According to GFN1-xTB (tight binding), ordered In0.5Ga0.5N (space group #115) has a cell volume per atom of 14.8 Å³ per atom.
At the DFT (PBEsol) level, Cs3TaSe2Po2 (space group #42) shows a cell volume per atom of 44.7 Å³ per atom.
According to DFT (PBEsol), ScAlNAs (space group #160) has a cell volume per atom of 17.6 Å³ per atom.
According to r2SCAN+D3(BJ), Sr2CdBr6 (space group #162) (pressurized to 1.5 GPa) has a cell volume per atom of 31.9 Å³ per atom.
According to r2SCAN+D3(BJ)+SOC, LuZrCu2Ga2 (space group #187) has a cell volume per atom of 16.9 Å³ per atom.
According to DFT-LDA, CaAu2In (space group P4/mmm) has a cell volume per atom of 20.1 Å³ per atom.
At the PET-OMAD-S (machine-learned potential) level, wurtzite ZnSe (space group P63mc) (at 2 GPa) shows a cell volume per atom of 21.7 Å³ per atom. When ZnSe (P63mc) at ambient pressure is measured, the volume is 22.39 Å³/atom (diffraction).
At the mBEEF level, MoPt4 (space group I4/m) (+0.5% biaxial strain in the (001) plane) shows a cell volume per atom of 14.7 Å³ per atom.
According to HSE06 hybrid DFT, ordered ZrTe0.75S0.25 (space group #6) has a cell volume per atom of 22.8 Å³ per atom.
According to DFT (PBEsol), MgPd2As (space group Fm-3m) has a cell volume per atom of 15.4 Å³ per atom.
At the DFT (PBEsol) level, CaYRh2 (space group #65) shows a cell volume per atom of 19.3 Å³ per atom.
According to PET-OMat-S (machine-learned potential), AuInTe4 (space group #12) ((001) biaxial strain, ε = -3%) has a cell volume per atom of 30.4 Å³ per atom.
According to HSE06 hybrid DFT, PtAu3 (space group P4/mmm) has a cell volume per atom of 16.9 Å³ per atom.
At the BEEF-vdW level, Cr3S2 (space group I4/mmm) shows a cell volume per atom of 14.4 Å³ per atom.
At the r2SCAN meta-GGA level, Au2PdInSb (space group #156) shows a cell volume per atom of 21.7 Å³ per atom.
At the HISS level, HfIn2Tl (space group #119) shows a cell volume per atom of 22.4 Å³ per atom.
According to MACE-MPA-0 (machine-learned potential), ordered Mg0.6Cd0.4Se (space group #166) has a cell volume per atom of 22.0 Å³ per atom.
At the HSE06 hybrid DFT level, Co3Rh (space group #221) shows a cell volume per atom of 12.2 Å³ per atom.
According to r2SCAN meta-GGA, MgAu2O4 (space group #88) has a cell volume per atom of 11.8 Å³ per atom.
According to rVV10, CaGe3S4 (space group Pm) (-1.2% biaxial strain in the (010) plane) has a cell volume per atom of 22.1 Å³ per atom.
At the PET-OMat-S (machine-learned potential) level, MgHg3SeTe3 (space group #160) shows a cell volume per atom of 34.8 Å³ per atom.
At the HSE06 hybrid DFT level, CdHgZn2TeSe3 (space group #8) shows a cell volume per atom of 27.5 Å³ per atom.
According to r2SCAN+rVV10, kesterite-type copper zinc tin selenide has a cell volume per atom of 22.8 Å³ per atom. Experimentally, Cu2ZnSnSe4 (I-42m) has a volume of 22.93 Å³/atom (diffraction).
At the r2SCAN meta-GGA level, SnSi2 (space group #74) ((001) biaxial strain, ε = -0.75%) shows a cell volume per atom of 24.1 Å³ per atom.
According to DFT-LDA, NiAu4In (space group P4/mmm) has a cell volume per atom of 16.2 Å³ per atom.
According to WC, Zn6TiO8 (space group #225) (under uniaxial strain of -1.5% in the [111] direction) has a cell volume per atom of 10.3 Å³ per atom.
At the r2SCAN meta-GGA level, In2Ga4As3Sb3 (space group #156) shows a cell volume per atom of 27.7 Å³ per atom.
According to HSE06 hybrid DFT, CuIn2 (space group #123) has a cell volume per atom of 21.7 Å³ per atom.
At the HISS+SOC level, stannite Cu2HgSiTe4 shows a cell volume per atom of 27.8 Å³ per atom.
According to DFT-LDA, SnS2 (stannic sulfide) (space group #227) has a cell volume per atom of 22.4 Å³ per atom.
At the PET-OMat-S (machine-learned potential) level, NiSn4 (space group #69) shows a cell volume per atom of 24.6 Å³ per atom.
At the WC level, VMn3 (space group #221) shows a cell volume per atom of 11.1 Å³ per atom.